Crystal	Space group	Case	lab value	Method	Remark	Result
SrPd2As2	I4/mmm	-	-	DFT-r2SCAN	-	density 7.52 g/cm³; energy above competing phases 1 meV/atom; cohesive energy 3.99 eV/atom; states at Fermi level 0.37 per eV per atom
CaGeN₂	I-42d, No. 122	-	-	an optimally tuned hybrid with spin-orbit coupling	-	theoretical band gap 4.40 eV
Sc₂TiFeIr₄B₂	P4/mbm, No. 127	-	-	DFT-r2SCAN	the magnetic order is undecided	net moment 0.00 μB/atom
Ag₃AsO₄	R3c, No. 161	-	Ag3AsO4 (P-43n): volume = 14.31 Å³/atom (diffraction)	DFT-HSE06	-	volume 14.8 Å³/atom
Rb2CuP3S9	P1	-	-	DFT-r2SCAN	-	energy of formation -0.63 eV/atom
ReCoNi₂	Pmmn, No. 59	spin-paired calculation	-	DFT-r2SCAN	-	bulk modulus 295 GPa
B2 RhGa	Pm-3m	(100) surface	-	DFT-r2SCAN	-	surface energy 1.52 J/m2
La2Pd3Zn14	R-3m	-	-	DFT-r2SCAN	-	density 8.00 g/cm³; energy above competing phases -1 meV/atom; cohesive energy 2.57 eV/atom; states at Fermi level 0.37 per eV per atom
Cr₂O₄F	C2/c, No. 15	-	-	DFT-PBE	-	theoretical least direct gap 0.63 eV
Mn₃Sb₂O₆	P1, No. 1	-	-	r²SCAN+U	-	net moment 0.45 μB/atom
FeOCl-type ZrNCl	-	-	-	rev-vdW-DF2	-	energy of formation -1.97 eV/atom
ordered CN₂Te₀.₅S₀.₅	P2₁, No. 4	-	-	r²SCAN+D4	-	theoretical band gap 1.24 eV
Pb₂ZnWO₆	Fm-3m, No. 225	-	-	DFT-r2SCAN	-	electronic permittivity by r2SCAN 6.23
CuMn₂ScSe₄	P4₂/nmc, No. 137	-	-	DFT-PBE	-	largest atomic moment 3.71 μB; magnetisation 0.00 T; lead of parallel spins over the best other order -614 meV per magnetic atom
InAsF₆	R-3m, No. 166	-	-	DFT-HSE06	-	net moment 0.00 μB/atom
NaLuCl4	P2/c	-	-	DFT-PBE	-	energy of formation -2.14 eV/atom
Na₂C₂O₄	P-1, No. 2	-	-	PBE0	-	theoretical band gap 6.04 eV
Ta₃MoB₈	Fmmm, No. 69	-	-	DFT-r2SCAN	-	volume 9.0 Å³/atom
W2Co3Ni3	P63/mmc	-	-	DFT-r2SCAN	-	energy of formation 0.10 eV/atom
ordered Rb₀.₇₅K₁.₂₅Be₂O₃	Pm, No. 6	compare: mixture	-	RPBE	-	volume in RPBE 16.48 Å³ per atom; formation energy in RPBE -1.970 eV per atom
Ca₂Pd₄GaGe	Pmn2₁, No. 31	-	-	DFT-PBEsol	-	net moment 0.00 μB/atom
LiInTeSe	I2₁2₁2₁, No. 24	-	-	r²SCAN+rVV10	-	density 4.69 g/cm³; energy above competing phases 10 meV/atom; cohesive energy 3.25 eV/atom
TiMn2Pt3Sb3	C222	-	-	DFT-r2SCAN	-	net moment 1.00 μB/atom
LaCuSnS₃	Cmcm, No. 63	-	-	DFT-PBEsol	-	net moment 0.00 μB/atom